formula, symmetry, system, method, remark, result, experiment
monoclinic InIrSr2O6, "C2/m, no. 12", biaxially strained by +0.75% in the (001) plane, DFT-r2SCAN, -, DOS near EF (about ±0.2 eV) 0.411 states/eV per atom; spin polarization near EF -99.98 %; maximum local spin moment 1.163 μ_B; E_strained − E_unstrained 0.791 meV/atom; avg. in-plane stress (+ = tension) 1.163 GPa, -
rhombohedral Al4Ga3As4Sb3, "R3m, no. 160", -, DFT-HSE06, -, calculated min. direct gap 1.160 eV, -
rhombohedral BiLuO2, "R-3m, no. 166", -, OFR2, -, DOS near EF (about ±0.2 eV) 0.125 states/eV per atom, -
tetragonal Rh2UGe2, "I4/mmm, no. 139", +0.8% [100] uniaxial strain, DFT-PBEsol, -, magnetic moment 0.00 μB/atom, -
monoclinic C12H9NOS2, "P2_1/c, no. 14", -, HSE06+D3(BJ), doubtful: the cell isn't fully relaxed, electron effective mass 3.70 m0, -
triclinic C14H4S12, "P-1, no. 2", +1% [010] uniaxial strain, rVV10, -, calculated energy gap 0.96 eV, -
tetragonal AgV7, "I4/mmm, no. 139", -, DFT-r2SCAN, -, ρ 7.024 g cm⁻³; average nearest-neighbor distance 2.556 Å; a 4.245 Å; c-axis lattice parameter 12.19 Å; ⟨d⟩ from the Ag site to its 8 NNs 2.670 Å, -
rhombohedral VNbCu2O6, "R3, no. 146", -4.5% [0001] uniaxial strain, EV93, doubtful, hole eff. mass (directional harmonic avg.) 3.046 m0, -
orthorhombic TaNaO3, "Cmcm, no. 63", -, WC, doubtful: it includes the strain energy of another functional's geometry, ΔEf -2.69 eV per atom, "TaNaO3 (orthorhombic perovskite, Pnma): formation enthalpy = -1378 kJ/mol (powder, 298 K, oxide melt solution calorimetry with thermochemical cycle)"
cubic Fe6GeO8, "Fm-3m, no. 225", pressure: 6 GPa, N12, -, magnetic moment 0.80 μB/atom, -
cubic RhCa8, "Fm-3m, no. 225", -, DFT-r2SCAN, -, average volume per atom 39.1 A^3/atom, -
GaCuS2, R-3m, -, DFT-PBEsol, -, average volume per atom 19.2 A^3/atom, GaCuS2 (I-42d): volume = 18.75 Å³/atom (diffraction)
hexagonal PbAuLa, "P6_3mc, no. 186", -, SevenNet-l3i5 (machine-learned potential), -, incompressibility 61 GPa, -
tetragonal Ga5Ni2Pt2Ru, "P4mm, no. 99", pressure: 4 GPa, DFT-HSE06, -, calculated energy gap 0.00 eV, -
TiSHCl, R3m, +1.6% biaxial strain in the (0001) plane, r2SCAN+D3(BJ), -, electron effective mass 2.03 m0, -
orthorhombic InZr5, "Cmmm, no. 65", lattice fixed to that of Ti5In, DFT-r2SCAN, -, DOS near EF (about ±0.2 eV) 0.867 states/eV per atom, -
rhombohedral Ti4C3Sn, "R-3m, no. 166", -, DFT-r2SCAN, -, average volume per atom 12.6 A^3/atom, -
trigonal Bi4Cu2Mg2Ba3, "P-3m1, no. 164", -, revTPSS, doubtful: it includes the strain energy of another functional's geometry, ΔEf -0.57 eV per atom, -
monoclinic ZnCu2GeS3Te, "Cm, no. 8", -, DFT-PBEsol, -, average volume per atom 20.0 A^3/atom, -
HfRuGe, P-62m, -, DFT-PBEsol, -, calculated energy gap 0.00 eV, -
Bi2Te3, -, 2D form, PBEsol+D3, -, calculated energy gap 0.98 eV, -
hexagonal TiSe2, "P6_3/mmc, no. 194", -, r2SCAN+D3(BJ), -, DOS near EF (about ±0.2 eV) 0.281 states/eV per atom; Voigt–Reuss–Hill shear modulus 20.46 GPa; Young's modulus (Voigt–Reuss–Hill average) 52.77 GPa; energy difference ΔE with respect to the octahedral 1T phase 139.8 meV/atom; Hill-averaged Poisson ratio 0.289, -
orthorhombic Nb2Ti, "Cmcm, no. 63", biaxially strained by +1% in the (100) plane, DFT-HSE06, -, average volume per atom 17.7 A^3/atom, -
rhombohedral Al6GaSb4As3, "R3m, no. 160", biaxially strained by +3% in the (0001) plane, DFT-PBEsol, -, E_strained − E_unstrained 17.71 meV/atom; avg. in-plane stress (+ = tension) 3.445 GPa, -